Computed values

compound, symmetry, functional, volume [Å³/atom], expt.
nine-layer rhombohedral barium ruthenate, -, optB86b-vdW, 13.7, volume = 13.78 Å³/atom (diffraction)
chalcopyrite cadmium germanium phosphide, I-42d, BLYP, 24.5, volume = 22.15 Å³/atom (diffraction)
half-Heusler HfNiSn, F-43m, revPBE, 19.5, volume = 18.76 Å³/atom (diffraction)
A15 Zr3Au, Pm-3n, r2SCAN, 20.9, volume = 20.64 Å³/atom (diffraction)